{"formula": "MgInCu3Ag", "sg": "R3m, rhombohedral", "xc": "r²SCAN-L", "density of states within about 0.2 eV of the Fermi level [states/eV per atom]": 0.422}
{"formula": "IrIn6", "sg": "P4/mmm", "case": "-1.5% biaxial strain in the (110) plane", "xc": "HISS", "theoretical band gap [eV]": 0.00}
{"formula": "4H-Cu", "xc": "vdW-DF-cx", "volume [Å³/atom]": 11.4, "measured": "Cu (Fm-3m): volume = 11.81 Å³/atom (diffraction)"}
{"formula": "RbSnAs", "sg": "P3m1", "xc": "LMBJ", "mean electron mass [m_e]": 0.14}
{"formula": "Nb2MoRu", "sg": "Fm-3m, cubic", "xc": "DFT-r2SCAN", "energy of formation [eV/atom]": -0.29}
{"formula": "SrAl2Ga2S7", "sg": "P-1, triclinic", "xc": "optPBE-vdW", "remark": "doubtful: it includes the strain energy of another functional's geometry", "energy of mixing from SrGa4S7 and SrAl4S7 in the C2/c structure [meV/atom]": 2.145}
{"formula": "Ti2NiAu", "sg": "P4mm, tetragonal", "case": "under biaxial strain of +2.4% in the (100) plane", "xc": "HSEsol", "density of states within about 0.2 eV of the Fermi level [states/eV per atom]": 0.481, "mean Fermi velocity [10⁵ m/s]": 4.305, "energy relative to the unstrained cell [meV/atom]": 10.91, "mean in-plane stress, positive in tension [GPa]": 4.970}
{"formula": "Mg2Sc2Cu3", "sg": "R-3m, rhombohedral", "xc": "DFT (LDA)", "density of states within about 0.2 eV of the Fermi level [states/eV per atom]": 0.563}
{"formula": "InCu", "sg": "Pmma", "xc": "r²SCAN+rVV10", "volume [Å³/atom]": 16.8}
{"formula": "Nb2N2SO", "sg": "P-1, triclinic", "xc": "DFT-PBEsol", "energy of formation [eV/atom]": -1.35}
{"formula": "GeSi2", "sg": "P-3m1", "case": "at 0.5 GPa", "xc": "DFT-PBEsol", "remark": "without LO-TO splitting", "top optical phonon [cm-1]": 491}
{"formula": "Y3ScCu4", "sg": "P4/mmm, tetragonal", "xc": "PET-OMat-S (machine-learned potential)", "bulk modulus [GPa]": 73}
{"formula": "MgTi3N", "sg": "Pm-3m, cubic", "xc": "DFT (LDA)", "energy of formation [eV/atom]": -0.91}
{"formula": "Ta2WZrSe8", "sg": "P3m1, trigonal", "xc": "DFT-HSE06", "remark": "doubtful: it includes the strain energy of another functional's geometry", "energy of formation [eV/atom]": -0.92}
{"formula": "CrB-type MoB", "case": "under biaxial strain of -0.5% in the (010) plane", "xc": "LAK", "theoretical band gap [eV]": 0.00, "measured": "unstrained MoB (β, Cmcm): band gap = 0 eV (metallic, no gap)"}
{"formula": "Ba3FeBi2O9", "sg": "P-3m1", "case": "at 3 GPa", "xc": "AM05+U", "density of states within about 0.4 eV of the Fermi level [states/eV per atom]": 0.080, "spin polarisation near the Fermi level [%]": -39.74, "largest spin moment on one atom [μB]": 4.148}